{"compound": "orthorhombic Ti5Pt", "space_group": "Cmmm, #65", "method": "r2SCAN meta-GGA", "atomic volume [Å³/atom]": 16.6}
{"compound": "hexagonal LaIr5 (11-21) surface", "space_group": "P6/mmm, #191", "method": "r2SCAN meta-GGA", "remark": "perhaps lowered by a distortion", "γ_surf [J/m^2]": 1.82}
{"compound": "tetragonal ZrSbH", "space_group": "P4/nmm, #129", "method": "r2SCAN meta-GGA", "density [g/cm^3]": 7.45, "formation energy with respect to competing phases [meV/atom]": 114, "cohesive energy of the solid [eV atom⁻¹]": 4.16, "total DOS at the Fermi energy [per eV per atom]": 0.26}
{"compound": "cubic Ni6Sn2B", "space_group": "Fm-3m, #225", "method": "r2SCAN+rVV10", "bulk elastic modulus [GPa]": 191}
{"compound": "monoclinic Hf3As", "space_group": "C2/c, #15", "method": "r2SCAN meta-GGA", "calculated energy band gap [eV]": 0.00}
{"compound": "YPS4", "space_group": "I41/acd", "system": "(101) surface", "method": "the study of adsorption in HSE06+D4 (starting from r2SCAN+rVV10's structures)", "ΔE_ads(CO) at the HSE06-D4 level [eV]": -0.60}
{"compound": "monoclinic KAg2PrI6", "space_group": "C2, #5", "method": "r2SCAN+rVV10", "remark": "4f moments left out", "net magnetization [Bohr magnetons per atom]": 0.00}
{"compound": "Co5O8", "space_group": "F-43m", "method": "r2SCAN meta-GGA", "ΔH_f [eV atom⁻¹]": -1.22}
{"compound": "ScMoO4", "space_group": "P-1", "method": "r2SCAN meta-GGA", "calculated lowest direct bandgap [eV]": 1.02}
{"compound": "tetragonal dibarium titanate", "space_group": "I4/mmm, #139", "method": "HSE06 hybrid DFT", "atomic volume [Å³/atom]": 15.2, "experimental value": "Ba2TiO4 (P21/c): volume = 17.65 Å³/atom (diffraction)"}
{"compound": "monoclinic Hf5TaC4", "space_group": "C2/m, #12", "system": "dilute F dopant", "method": "r2SCAN meta-GGA", "E_sol(F_C) [eV]": -3.96, "C-site substitutional solution enthalpy of F at solute saturation [eV]": 1.09, "change in supercell volume on replacing one carbon atom with fluorine [Å^3]": 3.4}
{"compound": "PrAgZnAs2", "space_group": "P3m1", "method": "r2SCAN meta-GGA", "atomic volume [Å³/atom]": 22.4}
{"compound": "Cu2BeGeTe4", "space_group": "I-4", "system": "neutral Cu vacancy", "method": "r2SCAN meta-GGA", "vacancy-induced change in total magnetic moment [μB]": 0.00}
{"compound": "hexagonal GdNi5 (21-31) surface", "space_group": "P6/mmm, #191", "method": "r2SCAN meta-GGA", "γ_surf [J/m^2]": 2.11}
{"compound": "monoclinic Nb2S", "space_group": "C2/m, #12", "method": "r2SCAN+rVV10", "atomic volume [Å³/atom]": 17.5}
{"compound": "hexagonal KZnAs", "space_group": "P63/mmc, #194", "method": "r2SCAN meta-GGA", "G [GPa]": 26, "Young's modulus [GPa]": 64}
{"compound": "orthorhombic LaNi2Cu2Al", "space_group": "Cmmm, #65", "method": "r2SCAN meta-GGA", "ΔH_f [eV atom⁻¹]": -0.34}
{"compound": "Zn5Se4S", "space_group": "I-4", "system": "against: water", "method": "G₀W₀@r2SCAN", "calculated E_g (G0W0) [eV]": 2.90, "experimental value": "ZnS0.2Se0.8 (P63mc): band gap = 2.84 eV (nanostructure, UV-vis absorption edge)"}
{"compound": "LiCa2CuN2", "space_group": "P42/mnm", "method": "r2SCAN meta-GGA", "ΔH_f [eV atom⁻¹]": -0.76}
{"compound": "hexagonal YRh6Sb4", "space_group": "P-6m2, #187", "method": "r2SCAN meta-GGA", "calculated energy band gap [eV]": 0.00}
{"compound": "rhombohedral ordered Ga0.5Al0.5Sb (11-20) surface", "space_group": "R3m, #160", "method": "the study of adsorption in HSE06 (starting from r2SCAN's structures)", "remark": "at this coverage", "HSE06-calculated hydrogen adsorption energy ΔE_H [eV]": 0.47}
{"compound": "La2MgO4", "space_group": "Cmce", "method": "r2SCAN meta-GGA", "G [GPa]": 78, "Young's modulus [GPa]": 195}
{"compound": "triclinic CaMn4O8", "space_group": "P-1, #2", "method": "HSE06 hybrid DFT", "calculated lowest direct bandgap [eV]": 2.45}
{"compound": "tetragonal ordered Co3Ge0.5Si0.5", "space_group": "P4/mmm, #123", "system": "dilute Ni dopant", "method": "r2SCAN meta-GGA", "V(cell with one Ni solute) − V(pristine cell) [Å^3]": 1.2}